First-principles data

[DFT-r2SCAN] tetragonal Au4CuSc (#123): volume = 17 Å^3/atom
[r2SCAN + SOC] monoclinic C15H11NO2 (#4): valence-band spin splitting = 0.00 meV, CB spin splitting = 0.00 meV
[DFT-r2SCAN] rhombohedral Al2Ni15Ca2 (#166): magnetic moment per atom = 0.3 μ_B/atom
[r2SCAN+rVV10] monoclinic CH6LiN5O5 (#14): volume = 9 Å^3/atom [experimental value: volume 10.04 Å³/atom (200 K, diffraction)]
[r2SCAN+U] triclinic GaFeMn2O6 (#1): elastic stiffness C44 = 56.7 GPa, elastic stiffness C55 = 82.3 GPa, elastic stiffness C66 = 63.1 GPa, elastic stiffness C14 = 34.0 GPa, elastic stiffness C15 = 4.2 GPa, elastic stiffness C16 = 4.6 GPa
[r2SCAN+rVV10] triclinic C18H10Ca2CuO14 (#2): average Bader volume of Ca = 12.1 Å³, average Bader volume of Cu = 11.0 Å³, average Bader volume of H = 4.5 Å³, average Bader volume of C = 7.8 Å³, average Bader volume of O = 16.4 Å³
[r2SCAN+U] Mn5(AsO4)3Cl (P63/m): electron effective mass = 0.39 m_e
[DFT-r2SCAN] orthorhombic Pt2NiV (#59): elastic stiffness C44 = 89.9 GPa, elastic stiffness C55 = 70.9 GPa, elastic stiffness C66 = 72.5 GPa
[r2SCAN+rVV10] monoclinic Ba2GeTe3 (#15): E_form = -1.3 eV atom⁻¹
[DFT-r2SCAN] monoclinic Co2Fe6Mn (#12): partial DOS of Mn 3d states at EF per eV and Mn atom = 0.63, partial DOS of Fe 3d states at EF per eV and Fe atom = 0.62, partial DOS of Co 3d states at EF per eV and Co atom = 0.33
[r2SCAN+rVV10] Ba2GeO2Te2 (P21/m): DOS effective mass md* of the conduction band = 0.46 m_e, effective DOS Nc (T = 300 K) = 7.8e+18 cm^-3, ΔE to next CB = 0.74 eV, effective hole mass = 1.3 m_e, density of states effective mass of holes = 2.8 m_e, valence band effective density of states Nv at room temperature = 1.1e+20 cm^-3
[DFT-r2SCAN] hexagonal Ga3CuSc3Ge2 (#189): worst-axis resistivity scaling figure of merit ρ0 × λ = 22.7 ×10⁻¹⁶ Ω m²